DFT results

Compound; Symmetry; Case; Functional; Remark; Result; experiment
NiCuO3; #148; double counting: following, bands: r2scan, kelvin: 600; r2SCAN+DMFT at 600 K; -; share of the density of states projected onto magnetic ions at the poorer gap edge in dynamical mean-field theory (0 if there is no gap or a wide band sets it) 26 %; -
Sr2Ti2AsF5; P4/nmm; -; r2SCAN+U; -; "maximum on-site magnetic moment 1.44 μB; saturation magnetization 0.00 T; abs((N_↑ − N_↓)/(N_↑ + N_↓)) at EF 0.00 %"; -
NbSnF6; #12; -; r2SCAN+rVV10; -; E_f -3.0 eV atom⁻¹; -
MnCo3Se4; #31; -; r2SCAN+rVV10; -; calculated energy band gap 0.7 eV; -
CrF3; #182; -; r2SCAN+U+rVV10; -; net magnetic moment μ 0.0 Bohr magnetons per atom; -
ordered Zr0.5Ti0.5O2; #63; -; HSE06; -; calculated energy band gap 4.9 eV; Zr0.5Ti0.5O2 (alloy, Pbcn): band gap = 3.65 eV (diffuse reflectance at room temperature)
NbAgSiS4; #91; -; r2SCAN+rVV10; -; E_f -0.6 eV atom⁻¹; -
Fe2MnLa3C6; #38; -; r2SCAN; -; "rigidity modulus 79 GPa; E 196 GPa"; -
(016)-oriented CoCrThYSi4 surface; #59; -; r2SCAN; -; WF 4.0 eV; -
ZnMo2O7; C2/c; -; r2SCAN; -; bulk modulus B0 89 GPa; -
As7TeO20; #5; -; r2SCAN; -; "density 4.40 g/cm³; decomposition energy (negative if stable) 34 meV atom⁻¹; atomisation energy per atom 3.94 eV atom⁻¹"; -
AlBO3; #15; -; PBE0; -; atomic volume 7 A^3/atom; AlBO3 (R-3c): volume = 7.91 Å³/atom (diffraction)
MnN; F-43m; double counting: following, bands: pbesol, kelvin: 600; PBEsol+DMFT at 600 K, paramagnetic; -; "DMFT gap in the paramagnetic phase 0.0 eV; largest long-lived local moment along one axis in paramagnetic DMFT 3.10 μB; largest DMFT instantaneous local moment m_inst along the spin quantisation axis 3.45 μB"; -
Sb2Si3S6; #2; -; r2SCAN+rVV10; -; "rigidity modulus 11 GPa; E 28 GPa"; -
NbMnN; #129; -; r2SCAN; -; net magnetic moment μ 0.0 Bohr magnetons per atom; -
HfBaSeS2; #62; -; r2SCAN+rVV10; -; "rigidity modulus 31 GPa; E 81 GPa"; -
Sn4Tl2Cs3; #71; -; r2SCAN; -; E_f -0.2 eV atom⁻¹; -
V9Co3Ni4B18N18Cl32; #156; -; r2SCAN+rVV10, harmonic; -; "lowest zone-center optical phonon frequency from r2SCAN (imaginary modes shown as negative) 1 1/cm; highest zone-centre mode frequency from r²SCAN, neglecting LO–TO splitting 1514 1/cm; minimum r2SCAN phonon frequency at cell-doubling zone-boundary points (negative if imaginary) -2 1/cm; maximum phonon energy ħω_max (r²SCAN) 1602 1/cm"; -
Ti6Ni3La4Ca8N18; #139; -; r2SCAN; the magnetic order is undecided; net magnetic moment μ 0.1 Bohr magnetons per atom; -
Zn3Ti2Si; #69; -; PBEsol; -; "density 6.08 g/cm³; DOS at the Fermi level 0.56 per eV per atom"; -
Pd12Co3Ti4Sc; #160; -; PBEsol; -; "density 10.00 g/cm³; decomposition energy (negative if stable) 62 meV atom⁻¹; DOS at the Fermi level 0.63 per eV per atom"; -
Cr2CoCuTe6; #141; -; r2SCAN+rVV10; -; "maximum on-site magnetic moment 3.00 μB; saturation magnetization 0.00 T; abs((N_↑ − N_↓)/(N_↑ + N_↓)) at EF 0.00 %; ferromagnetic stabilization energy relative to the lowest competing magnetic order -5 meV per magnetic atom"; -
spinel Ni3S4; -; -; r2SCAN; -; atomic volume 15 A^3/atom; volume = 15.10 Å³/atom (diffraction)
Re2MoNaO6; #2; -; r2SCAN; -; E_f -1.8 eV atom⁻¹; -
La2AgO4; P21/c; -; r2SCAN; the magnetic order is undecided; "maximum on-site magnetic moment 0.39 μB; saturation magnetization 0.11 T; ferromagnetic stabilization energy relative to the lowest competing magnetic order -1 meV per magnetic atom"; -
RuMg3O5; #31; -; r2SCAN; -; "density 4.80 g/cm³; atomisation energy per atom 5.19 eV atom⁻¹; DOS at the Fermi level 0.134 per eV per atom"; -
RhAlGaFeO6; #8; -; r2SCAN+U; -; "spin-spiral energy gain over the lowest collinear state 0.0 meV per magnetic atom; fractional lowering of the spin-twist energy by competing exchange 100 %; angle away from parallel or antiparallel alignment for the spiral's nearest rotating spins 0.00 °; twist rate of the spin spiral 0 ° per nm"; -
SnTiSi; #4; -; r2SCAN; -; "density 4.98 g/cm³; decomposition energy (negative if stable) 78 meV atom⁻¹; atomisation energy per atom 4.66 eV atom⁻¹; DOS at the Fermi level 0.26 per eV per atom"; -
CoBe3O; P-4m2; -; r2SCAN; -; bulk modulus B0 160 GPa; -
C14 Mn2Ti; -; double counting: fixed, bands: r2scan, kelvin: 600; r2SCAN+DMFT at 600 K with a fixed double counting, paramagnetic; -; "DMFT gap in the paramagnetic phase 0.0 eV; largest long-lived local moment along one axis in paramagnetic DMFT 0.67 μB; largest DMFT instantaneous local moment m_inst along the spin quantisation axis 2.16 μB"; -
PdIn2SiSe6; P2/c; -; r2SCAN+rVV10; -; net magnetic moment μ 0.0 Bohr magnetons per atom; -
ScMoSbO6; P21; -; r2SCAN+rVV10; the magnetic order is undecided; net magnetic moment μ 0.0 Bohr magnetons per atom; -